trigonal boron monosulfide (BS) (space group P-3m1, no. 164) was studied in r2SCAN+rVV10, where its electron density of states mass equals 2.5 m_e, its effective density of conduction states at 300 K equals 1e+20 per cm³, its distance to the next conduction band equals 0.45 eV, its hole mass equals 0.62 m_e, its hole density of states mass equals 1.0 m_e and its effective density of valence states at 300 K equals 2.6e+19 per cm³. As measured, BS (R-3m) has a hole mass of 0.93 m_e (in the basal plane, 295 K, micro-ARPES).